First-principles data

r2SCAN+U run on perovskite F₃FeNa finished: atomic volume = 12 Å3/atom; vs experiment: F3FeNa (Cmcm): volume = 11.95 Å³/atom (300 K, diffraction)
r²SCAN run on InAlN2 (Pmc21) finished: atomic volume = 13 Å3/atom
r2SCAN+rVV10 run on Tm2C2Te (C2/m) finished: atomic volume = 19 Å3/atom
r2SCAN+U run on BaFeF4 (Cmc21) finished: atomic volume = 15 Å3/atom; vs experiment: volume = 15.33 Å³/atom (diffraction)
r²SCAN run on N₃Pr₄ (R3̄m, No. 166) finished: atomic volume = 21 Å3/atom
r²SCAN run on LaNi₄Rh (Cmmm, No. 65) finished: atomic volume = 15 Å3/atom
r²SCAN run on O₄SbZr (P1̄, No. 2) finished: atomic volume = 13 Å3/atom
r²SCAN run on CeRu4As12 (Im-3) finished: atomic volume = 18 Å3/atom
r²SCAN run on BaGe₂Pd (Cmcm, No. 63) finished: atomic volume = 24 Å3/atom
r²SCAN run on B₄Os₅Sc₂ (Pbam, No. 55) finished: atomic volume = 12 Å3/atom
r²SCAN run on CdCu₂GeS₂Te₂ (Pmn2₁, No. 31) finished: atomic volume = 24 Å3/atom
r²SCAN run on Cs2LiTmCl6 (Fm-3m) finished: atomic volume = 28 Å3/atom
r²SCAN run on CsHgTl (Pnma, No. 62) finished: atomic volume = 38 Å3/atom
r2SCAN+rVV10 run on La₂Tc₂U (P4/mbm, No. 127) finished: atomic volume = 23 Å3/atom
r2SCAN+U run on LiO₁₀V₄ (P2₁, No. 4) finished: atomic volume = 13 Å3/atom
r²SCAN run on La3RhSe2 (Immm) finished: atomic volume = 28 Å3/atom